{"formula": "WMoS₄", "sg": "P6̄m2", "xc": "DFT (LDA)", "remark": "doubtful: it includes the strain energy of another functional's geometry", "formation energy per atom [eV per atom]": -1.05}
{"formula": "Pb₂LaNbO₆", "sg": "Pmm2", "case": "-2% uniaxial strain parallel to [001]", "xc": "DFT-PBEsol", "strain energy Es [meV per atom]": 0.895, "σ (uniaxial, tension positive) [GPa]": -0.633}
{"formula": "GeSi₅", "sg": "P3m1", "case": "+2% uniaxial strain parallel to [0001]", "xc": "DFT-PBE", "average volume per atom [Å³/atom]": 21.2}
{"formula": "IrPt3", "sg": "P4/mmm", "case": "+2.4% shear strain between [100] and [001]", "xc": "PET-OMat-S (machine-learned potential)", "strain energy Es [meV per atom]": 2.777, "shearing stress (τ) [GPa]": 2.415}
{"formula": "Li₂HfMoO₆", "sg": "C2", "xc": "PET-OMAD-S (machine-learned potential)", "lowest zone-center optical phonon frequency (negative if imaginary) [1/cm]": 71.65}
{"formula": "AlB₃N₄", "sg": "Pmm2", "case": "at 2 GPa", "xc": "PBE0@PBE", "computed minimum direct band gap [eV]": 5.405}
{"formula": "Si5C3Ge2", "sg": "I-4m2", "case": "+1.5% biaxial strain in the (001) plane", "xc": "DFT-PBEsol", "average volume per atom [Å³/atom]": 14.0}
{"formula": "ZrTe₅", "case": "isolated sheet", "xc": "DFT-PBEsol", "formation energy per atom [eV per atom]": -0.48}
{"formula": "NbSTe", "sg": "P63mc", "xc": "rev-vdW-DF2", "remark": "doubtful: it includes the strain energy of another functional's geometry", "formation energy per atom [eV per atom]": -0.77}
{"formula": "rutile MnO₂", "case": "under biaxial strain of -2.4% in the (001) plane", "xc": "DFT-PBEsol", "DOS at the Fermi level [states/eV per atom]": 0.227, "strain energy Es [meV per atom]": 15.13, "mean in-plane normal stress in the tension-positive convention [GPa]": -11.54}
{"formula": "Sn₂PbSi₅", "sg": "Cmm2", "case": "under biaxial strain of -1% in the (001) plane", "xc": "DFT-r2SCAN", "average DOS within approximately ±0.2 eV of the Fermi level [states/eV per atom]": 0.052, "strain energy Es [meV per atom]": 1.893, "mean in-plane normal stress in the tension-positive convention [GPa]": -1.192}
{"formula": "Ru₂CuAl₅", "sg": "Pmm2", "xc": "DFT-PBE", "average volume per atom [Å³/atom]": 14.1}
{"formula": "rutile HfO₂", "xc": "DFT-PBE", "average volume per atom [Å³/atom]": 12.8, "experiment": "HfO2 (P21/c): volume = 11.53 Å³/atom (diffraction)"}
{"formula": "TiO₂", "sg": "P4₂/nmc", "xc": "SevenNet-l3i5+D3(BJ) (machine-learned potential)", "remark": "doubtful: the cell is unstable against strain in DFT", "C11 [GPa]": 262.9, "C12 [GPa]": 331.8, "C13 [GPa]": 84.79, "C33 [GPa]": 184.6, "C44 [GPa]": -143.6}
{"formula": "Pb₂SSe", "sg": "P4̄m2", "xc": "DFT-PBEsol", "formation energy per atom [eV per atom]": -0.28}
{"formula": "Zr₅AgSb₃", "sg": "P6₃/mcm", "xc": "DFT-PBE", "average volume per atom [Å³/atom]": 21.6}